First-principles data

With PBE+D3(BJ), we obtain for W2MoS4Se2 (space group P3m1, trigonal) a calculated band gap of 0.72 eV.

Calculations on cubic barium titanate (space group Pm-3m, cubic) with PET-OMat-S (machine-learned potential) yield a volume of 13.1 Å³/atom. Experimentally, it has a volume of 13.14 Å³/atom (298 K, diffraction).

Calculations on Nb2CN (space group Pm, monoclinic) with r²SCAN yield a shortest distance from Nb to its first shell of neighbours of 2.110 Å and a longest distance from Nb to its first shell of neighbours of 2.361 Å.

With GGA-PBEsol, we obtain for Li2TaNbO6 (space group R3) (+2.4% biaxial strain in the (0001) plane) a calculated band gap of 4.00 eV.

With SCAN, we obtain for PtSeTe (space group P3m1) (+2.4% uniaxial strain along [11-20]) a density of states within about 0.2 eV of the Fermi level of 0.278 states/eV per atom.

Calculations on PbFe2TiO6 (space group R3, rhombohedral) with SevenNet-l3i5 (machine-learned potential) yield an elastic constant C44 of 36.02 GPa, a Poisson's ratio (Hill average) of 0.343, a longitudinal speed of sound in a polycrystal of 5.521 km/s, a transverse speed of sound in a polycrystal of 2.698 km/s and an elastic Debye temperature of 394.2 K.

With r2SCAN+D3(BJ), we obtain for TaMo2ReS8 (space group Pmm2) (-1% biaxial strain in the (010) plane) a volume of 17.6 Å³/atom.

With GGA-PBE, we obtain for a nanosheet of ordered Zr0.25Hf0.75S2 (on the lattice of ZrPb3S8) a mean distance to the nearest neighbour of 2.590 Å, a height between the outermost atoms of 2.755 Å and a mean distance from the Hf site to its 6 nearest neighbours of 2.592 Å.

Calculations on Mg2ZnO3 (space group P-3m1) (-0.8% biaxial strain in the (0001) plane) with HSE06@PBE yield a calculated band gap of 5.04 eV.

With GGA-PBEsol, we obtain for TaSbSe5 (space group I4mm, tetragonal) a volume of 44.6 Å³/atom.

Calculations on B2 nickel monoaluminide (space group Pm-3m, cubic) (+1.6% biaxial strain in the (110) plane) with GGA-PBEsol yield a volume of 12.0 Å³/atom. Experiment gives unstrained NiAl (Pm-3m) a volume of 11.96 Å³/atom (diffraction).

Calculations on Cs2CdSe2O6 (space group R-3m, rhombohedral) with GGA-PBE (remark: doubtful) yield a hole mass (harmonic mean over directions) of 3.266 m_e.

With r2SCAN+D3(BJ)-ATM+SOC, we obtain for ZrTaNbVC4 (space group R3m, rhombohedral) (+1% biaxial strain in the (0001) plane) (remark: doubtful: it includes the strain energy of another functional's geometry) an energy relative to the unstrained cell of 0.377 meV/atom.

With GGA-PBEsol, we obtain for CsRbTeI6 (space group F-43m, cubic) (+3% uniaxial strain along [001]) a mean electron mass of 0.24 m_e.

Calculations on a nanosheet of Bi2Te2Se with GGA-PBE yield an ionization energy of 5.45 eV.

Calculations on AuCrSe2 (space group P-3m1, trigonal) with RPBE (remark: doubtful: it includes the strain energy of another functional's geometry) yield an energy of formation of -0.13 eV/atom.

Calculations on TlCuO (space group P4322, tetragonal) with r²SCAN yield a volume of 20.6 Å³/atom.

Calculations on 2H-tungsten diselenide (+1.2% biaxial strain in the (0001) plane) with GFN1-xTB (tight binding) yield an energy relative to the unstrained cell of 3.356 meV/atom and a mean in-plane stress, positive in tension of 2.338 GPa.

With HSE06@PBE, we obtain for BaSrHf2O6 (space group P4/mmm) (+3.6% shear strain between [110] and [001]) a calculated smallest direct gap of 5.480 eV.

Calculations on a sheet of LaBr2 with GGA-PBE yield a calculated band gap of 0.00 eV.

Calculations on NaMn3O2F6 (space group P21/c) with PBE+U yield a lattice constant a of 5.760 Å, a lattice constant b of 4.985 Å, a lattice constant c of 10.39 Å and a β of the conventional cell of 96.20 °.

With PBE+D3(BJ), we obtain for BiSbTe3 (space group P2/m, monoclinic) (+2% uniaxial strain along [010]) a volume of 33.1 Å³/atom.

With GGA-PBEsol, we obtain for trigonal lithium niobate (remark: without LO-TO splitting) a top optical phonon of 877 cm-1. Measurements on LiNbO3 (R-3) find a highest zone-centre phonon of 738 cm⁻¹ (powder, Raman scattering).

Calculations on CsLiZnF4 (space group P4/mmm, tetragonal) (at 6 GPa) with HSE06@PBE yield a calculated band gap of 6.43 eV.